First-principles data

| Compound | Symmetry | Theory | Computed band gap [eV] | observed |
|---|---|---|---|---|
| cubic BaZrO3 | - | hybrid DFT (HSE06) | 4.7 | band gap = 5.3 eV (cubic perovskite) |
| Ba2ZnTeO6 | Fm-3m, No. 225 | hybrid DFT (HSE06) | 2.7 | Ba2ZnTeO6 (12-layer polytype, R-3m): band gap = 3.52 eV (powder, UV-visible absorption) |